Simulation summary

According to DFT-r2SCAN, Fe$_{14}$CoAl in Cmmm has a cell volume per atom of 11.8 Å^3/atom.
According to DFT-r2SCAN, the (211) surface of VMn in Pm-3m has a specific surface energy of 2.45 J/m^2.
At the r2SCAN+U level, Ca$_3$Mg$_2$Fe(CO$_3$)$_6$ in P$\bar{1}$ shows a maximum local magnetic moment of 3.48 Bohr magnetons, a magnetisation μ$_{0M}$ of 0.00 T and an energy of the lowest non-ferromagnetic order relative to the ferromagnetic state of -2 meV per magnetic atom.
According to DFT-r2SCAN, a neutral N vacancy in ZnGa3ON3 in P1 (remark: unsure) has a total magnetic moment difference (cell with one vacancy minus perfect cell) of 0.00 Bohr magnetons.
At the the study of doping limits (r2SCAN+rVV10, against HSE06's band edges) level, Cs$_4$Ga$_2$Se$_5$ in P$\bar{1}$ shows an E$_{pin}$(p-type) − E$_{VBM}$ of 0.07 eV.
According to DFT-HSE06, Be$_2$GeSiN$_4$ in Pc has a calculated direct band gap of 6.17 eV, a crystal density of 4.17 g/cm^3 and an energy relative to the most stable decomposition products of 3 meV atom⁻¹.
According to r2SCAN+U, a neutral O vacancy in La2FeGaO6 in P21/c (O-rich) has a formation energy E$_f$ of 4.87 eV.
At the DFT-r2SCAN level, V$_2$AlN in P6$_3$/mmc shows a cell volume per atom of 11.7 Å^3/atom.
At the DFT-r2SCAN level, Ti$_5$Al$_2$CN$_2$(01$\bar{1}$8) in R$\bar{3}$m shows an electron work function of 3.26 eV.
At the the study of a defect (r2SCAN, against HSE06's band edges) level, Hg incorporated on the Ga sublattice (Hg$_\text{Ga}$) in gallium mononitride shows an energy of formation of the defect with the Fermi energy at the gap centre, in the growth limit that favours it of 4.82 eV.
At the DFT-r2SCAN level, Zn2Ge3O8 in P4332 shows a cell volume per atom of 10.7 Å^3/atom. In the lab, Zn2Ge3O8 (P4332) shows a volume of 10.65 Å³/atom (diffraction).
At the DFT-r2SCAN level, VBe$_{16}$Sn$_7$Ge$_8$As$_{32}$ in P$\bar{4}$ shows a total magnetic moment per atom of 0.00 μB per atom.
At the DFT-r2SCAN level, Ni$_2$AlSi in P2$_1$ shows a cell volume per atom of 11.5 Å^3/atom.
At the DFT-r2SCAN level, ThNi$_2$In in Pmma shows a surface energy of the most stable facet and termination of 0.86 J/m^2 and a work function Φ for the most stable facet and termination of 3.97 eV.
At the r2SCANh level, Y$_{12}$Bi$_3$VO$_{28}$ in C2/m (non-spin-polarized) shows a calculated E$_{gap}$ of 2.72 eV.
According to DFT-r2SCAN, Fe$_{13}$Pt$_3$ in Amm2 has a total magnetic moment per atom of 2.40 μB per atom.
At the HSE06+D3 level, HgGa$_4$As$_4$S in R3m shows an enthalpy of formation of -0.40 eV per atom.
According to DFT-r2SCAN, Ti4NbN4 in I4/m has a degree of elongation of the equilibrium particle shape of 1, a flatness of the equilibrium crystal shape of 1.06, a surface area fraction of the dominant form on the equilibrium crystal shape of 65 %, a weighted surface energy of the Wulff shape of 1.703 J/m^2, an energy of formation of a 5 nm nanocrystal of -1.540 eV per atom and a sphericity of the equilibrium crystal shape of 0.81.
At the DFT-r2SCAN level, Sr in Pm-3m (no spin) shows a crystal density of 2.50 g/cm^3, a cohesion energy of 1.75 eV per atom and a total DOS at the Fermi energy of 1.538 per eV per atom. Experiment gives Sr (Fm-3m) a cohesive energy of 1.696 eV per atom (standard enthalpy of atomisation). Experiment gives Sr (α, fcc, Fm-3m) a density of 2600 kg/m³ (293 K).
According to DFT-HSE06, La$_8$Sc$_7$SbO$_{24}$ in P1 (non-spin-polarized) has a cell volume per atom of 13.6 Å^3/atom.
At the DFT-r2SCAN level, MgIn$_2$GeO$_6$(10$\bar{1}$7) in R3 shows a specific surface energy of 1.41 J/m^2.
At the DFT-r2SCAN level, ScCuAl in Amm2 shows a cell volume per atom of 16.2 Å^3/atom.
At the DFT-r2SCAN level, BaSn$_3$(10$\bar{1}$0) in P6$_3$/mmc (remark: on (10−10), O next to Ba, H to Sn) shows a r2SCAN H$_2$O* dissociation barrier of 1.04 eV, an activation barrier E$_a$ for dissociative adsorption of H$_2$O(g) calculated with the r2SCAN functional of 0.45 eV and a r2SCAN transition-state energy for H$_2$O dissociation of 0.45 eV.
At the DD-r2SCANH with spin-orbit coupling level, Ta$_2$W$_2$O$_{11}$ in R$\bar{3}$m shows a smallest vertical gap relative to the band gap E$_g$, both from DD-r2SCANH of 0.00 eV.
At the DFT-r2SCAN level, Ti$_3$GaC in Pm$\bar{3}$m shows a G of 105 GPa and an elastic modulus of 260 GPa.
According to RPBE, ordered Ga$_{0.5}$Al$_{0.5}$Sb(112) in P$\bar{4}$m2 (remark: on (112), O next to Al, H to Sb) has a dissociative adsorption barrier of gas-phase H$_2$O (RPBE) of 0.10 eV, a RPBE energy barrier for H$_2$O dissociation from the molecularly adsorbed state of 0.74 eV, a H$_2$O dissociation TS energy (RPBE) of 0.10 eV and a final-state energy E$_{FS}$ for H$_2$O dissociation (adjacent fragments, RPBE) of -0.81 eV.
At the r2SCAN+rVV10 level, Ho$_2$NBr$_2$ in R$\bar{3}$m shows a bulk modulus K of 47 GPa.
According to DFT-r2SCAN, Ti$_6$Pt$_7$Al$_{16}$ in Fm$\bar{3}$m has a bulk modulus K of 153 GPa.
According to DFT-r2SCAN, ordered Zr$_{0.25}$Ti$_{0.75}$(10$\bar{1}$2) in P6$_3$/mmc has an electron work function of 3.58 eV.
According to learned potential, on a structure that it relaxed and DFT didn't, rock-salt hafnium(IV) carbide(310) in Fm$\bar{3}$m has a CO adsorption energy E$_{ads}$ by machine-learned force field (MLFF-optimised geometry, not re-optimised with DFT) of -2.39 eV.
At the DFT-HSE06 level, Tl3BS3 in P21/m shows a calculated direct band gap of 1.83 eV.
At the DFT-r2SCAN level, the (11-20) surface of hexagonal antiperovskite Ba3SbN in P63/mmc shows a specific surface energy of 0.57 J/m^2.